crystal, space group, case, functional, remark, result, experimental value
TiHfN₂, "P4/mmm, #123", -, DFT (PBEsol), -, unit-cell parameter a 3.096 Å; lattice parameter c 4.361 Å, -
rock-salt InN, -, "(001) surface plane, 14.1 Å film", DFT (PBEsol), -, calculated VBM–CBM gap 0.0 eV, bulk InN (P63mc): band gap = 0.7 eV (photoluminescence)
BiSbSe₂Te, -, atomically thin sheet, DFT (PBE), doubtful: the cell and its end members may not have kept one structure, mixing enthalpy ΔH_mix with respect to Bi₂Se₂Te and Sb₂Se₂Te in the same 2D structure -1.316 meV/atom, -
ZrTiPTe₂, "C2/m, #12", "atomically thin sheet, 1 layer", optB88-vdW, -, DOS near E_F (about ±0.2 eV) 0.471 states/eV per atom, -
LuS, "P6₃/mmc, #194", "(101̄0) surface plane, 15.7 Å film", DFT (PBEsol), -, specific surface energy 1.1 J m-2, -
Ge3Sn3P6N2, P-6, -, DFT (PBE), -, enthalpy of formation 0.1 eV atom⁻¹, -
Sn₂Li₅, "R3̄m, #166", -, SCAN, doubtful: it includes the strain energy of another functional's geometry, enthalpy of formation -0.4 eV atom⁻¹, formation enthalpy = -282 kJ/mol (δ)
Cr₂Nb₅TiC₄, "Pm, #6", -, DFT (PBEsol), -, crystal density 7.342 g/cm3; mean nearest-neighbour (NN) spacing 2.090 Å; unit-cell parameter a 4.802 Å; cell parameter along the b axis 3.036 Å; lattice parameter c 10.31 Å; interaxial angle β in the conventional cell 90.18 deg, -
InSc₂, "P6₃/mmc, #194", -, DFT (PBEsol), -, unit-cell parameter a 4.988 Å; lattice parameter c 6.195 Å; crystal density 5.094 g/cm3; mean nearest-neighbour (NN) spacing 2.952 Å; minimum interatomic distance 2.880 Å, "a = 5.05, c = 6.3 Å (powder)"
W2Se3Te, P3m1, "Bi substituting for Te, 1 in 4", PBE+D3(BJ), -, ΔE_sub 1.5 eV, -
ZnTeO₄, "Pnma, #62", "(100) surface plane, 14.6 Å film", DFT (PBE), -, workfunction 5.9 eV, -
ZnNiSe₂, "R3̄m, #166", -, DFT (PBE), -, unit-cell parameter a 3.632 Å; lattice parameter c 18.27 Å; crystal density 6.731 g/cm3; mean nearest-neighbour (NN) spacing 2.543 Å; minimum interatomic distance 2.491 Å, -
NiCo, "P6̄m2, #187", -, PET-OMat-S (machine-learned potential), -, mean atomic volume 11 A^3/atom, -
Se, "P3₁21, #152", under -0.8% of biaxial strain in the (0001) plane, DFT (PBE), -, unit-cell parameter a 4.029 Å; lattice parameter c 5.280 Å, "unstrained Se (γ, P3121): a = 4.36, c = 4.96 Å"
VTa₄C₅, "Immm, #71", "(010) surface plane, 8.8 Å film", DFT (PBE), -, DOS near E_F (about ±0.2 eV) 0.378 states/eV per atom, -
AlIn₅As₆, "P3m1, #156", "lead incorporated on the indium sublattice (site 1 of 5), 1 in 15", r2SCAN0, -, calculated largest E_g near the Fermi energy 0.588 eV; calculated energy separation between the highest filled and lowest empty states 0.000 eV, -
CdMgSc₆C₂, "Fm3̄m, #225", -, SevenNet-l3i5 (machine-learned potential), -, enthalpy of formation -0.5 eV atom⁻¹, -
In₂PAs, "Cm, #8", "tin incorporated on the indium sublattice (site 6 of 6), 16.7% Sn", DFT (PBE), -, calculated energy separation between the highest filled and lowest empty states 0.000 eV, -
A15 Nb3Pb, Pm-3n, "neutral H interstitial, 32-atom cell", r2SCAN meta-GGA, -, max. displacement of host atoms 0.113 Å, -
SnPb₃O₄, "Pm, #6", "atomically thin sheet, 2 layers", SevenNet-l3i5+D3(BJ) (machine-learned potential), -, cleavage energy 0.4 J m-2, -
cubic Laves phase W₂Hf, -, "neutral oxygen interstitial, 24-atom cell", DFT (PBEsol), -, max. displacement of host atoms 0.170 Å, -
rock-salt BaO, "Fm3̄m, #225", "(110) surface plane, 6.0 Å film", HSE06@PBE, -, E_vac − E_CBM 1.4 eV, BaO (Fm-3m): electron affinity = 0.57 eV
GeSb₂Se₄, "R3m, #160", "atomically thin sheet, 1 layer", DFT-LDA, -, cleavage energy 0.4 J m-2, -
Co₃Rh₂Pt, "P1, #1", -, PET-OMat-S (machine-learned potential), -, mean atomic volume 13 A^3/atom, -